First-principles data

At the PET-OMat-S (machine-learned potential) level, mu-Nb7Co6 (biaxial ε∥ = -0.75%, (0001) plane) shows an energy relative to the unstrained cell of 1.517 meV/atom and a mean in-plane stress, positive in tension of -2.273 GPa.

According to DFT (LDA), rutile (titanium dioxide) (+4.5% [110] uniaxial strain) has an energy relative to the unstrained cell of 25.05 meV/atom and a uniaxial stress, positive in tension of 17.05 GPa.

At the DFT (LDA) level, Pb3ZrHf2O9 in P4/mmm (at 10 gigapascals) shows a computed band gap of 2.37 eV.

At the MACE-MPA-0 (machine-learned potential) level, ScBiO2S in I4mm shows a lowest optical phonon at the zone centre (negative if imaginary) of 33.61 cm⁻¹.

At the HSE06@PBE level, CdZnSe2 in P-4m2 shows a computed smallest direct gap of 1.537 eV. Experiment gives CdZnSe2 (alloy, F-43m) a band gap of 2.1 eV (experimental value quoted from Adachi's 2009 compilation).

At the PET-MAD-S 1.6 (machine-learned potential) level, AuBr in Fm-3m shows a volume of 24.0 Å³/atom. Experiment gives AuBr (I41/amd) a volume of 27.85 Å³/atom (diffraction).

At the hybrid DFT (HSE06) level, Sn4CdS5 in I-4m2 (remark: doubtful: so small a gap may close between the k-points) shows a computed band gap of 0.02 eV.

According to DFT-PBE, C15 TiCo2 in Fd-3m has a formation energy of -0.31 eV/atom.

According to DFT (r2SCAN), a two-dimensional (2D) nanosheet of vanadium(III) oxychloride (-1% in-plane biaxial strain) has a largest spin moment on one atom of 1.876 μB, an energy relative to the unstrained cell of 2.382 meV/atom and a mean in-plane stress, positive in tension of -1.587 N/m.

According to DFT-PBE, Hf2ZrNbO8 in Pmm2 (under biaxial strain of +2% in the (001) plane, other dimensions fixed) has a mean distance to the nearest neighbour of 2.079 Å, a shortest distance from O to its first shell of neighbours of 2.062 Å and a longest distance from O to its first shell of neighbours of 2.092 Å.

At the DFT-PBEsol level, Sr6SnGeO2 in Pmma (Pmma-ordered, unlike-pair fraction 33%) shows a formation energy of -1.53 eV/atom.

According to PBE+D3(BJ), 1T-hafnium disulfide (biaxial ε∥ = -2.4%, (0001) plane) has a lattice constant a of 3.512 Å, a lattice constant c of 5.803 Å, a density of 6.500 g/cm³, a mean distance to the nearest neighbour of 2.518 Å, a shortest distance from Hf to its first shell of neighbours of 2.518 Å and a longest distance from Hf to its first shell of neighbours of 2.518 Å. When unstrained HfS2 (P-3m1) is measured, a = 3.635, c = 5.856 Å. When unstrained HfS2 (hexagonal, P-3m1) is measured, the density is 6.03 g/cm³ (theoretical density).

According to DFT-PBEsol, Ge3Si3N8 in P-6 (under biaxial strain of +2% in the (0001) plane, other dimensions fixed) has a mean in-plane stress, positive in tension of 9.579 GPa.

At the PET-OMat-S (machine-learned potential) level, Ta4WN5 in P-6m2 (-2% [0001] uniaxial strain) shows an energy relative to the unstrained cell of 9.352 meV/atom and a uniaxial stress, positive in tension of -14.08 GPa.

According to DFT-PBEsol, rhombohedral Sb in R-3m (at 4 GPa) (remark: doubtful) has a density of states within about 0.2 eV of the Fermi level of 0.153 states/eV per atom and a mean Fermi velocity of 6.437 10⁵ m/s.

At the SCAN level, TaWSe2Te2 in P-6m2 shows a density of states within about 0.2 eV of the Fermi level of 0.538 states/eV per atom.

At the HSE06@PBE level, β-sodium disulfide in P6_3/mmc (at 6 gigapascals) shows a computed band gap of 2.45 eV.

At the DFT-PBEsol level, HfNb3Si4 in Pmmm shows a lattice constant a of 3.591 Å, a lattice constant b of 4.644 Å, a lattice constant c of 7.577 Å, a density of 7.485 g/cm³, a mean distance to the nearest neighbour of 2.601 Å and a shortest distance from Si to its first shell of neighbours of 2.583 Å.

According to HSE06@PBE, SnSi3O8 in C2/m (with the lattice vectors of GeSi3O8) has a computed smallest direct gap of 6.116 eV.

At the PW91 level, ZrHf3Si4 in Pmm2 (remark: doubtful: it includes the strain energy of another functional's geometry) shows a formation energy of -0.47 eV/atom.

According to DFT-PBE, MgCd2SSe2 in Imm2 (-2.4% biaxial strain in the (001) plane) has a lowest optical phonon at the zone centre (negative if imaginary) of 41.23 cm⁻¹.

At the PBE+D3(BJ) level, HfSnS4 in P-3m1 (at 0.5 gigapascals) shows a lattice constant a of 3.623 Å, a lattice constant c of 11.45 Å, a density of 5.427 g/cm³, a mean distance to the nearest neighbour of 2.554 Å, a shortest distance from Hf to its first shell of neighbours of 2.540 Å and a longest distance from Hf to its first shell of neighbours of 2.540 Å.

At the WC level, Li2CuTeS3I in Cm (remark: doubtful: it includes the strain energy of another functional's geometry) shows a formation energy of -0.58 eV/atom.

At the DFT (r2SCAN) level, hafnium titanate in P2_1/c shows a formation energy of -3.52 eV/atom. Measurements on HfTiO4 (orthorhombic alpha-PbO2 type, disordered, Pbcn) find a formation enthalpy of -2034 kJ/mol, or -3.513 eV/atom (powder, 298 K, oxide-melt solution calorimetry with tabulated oxide enthalpies).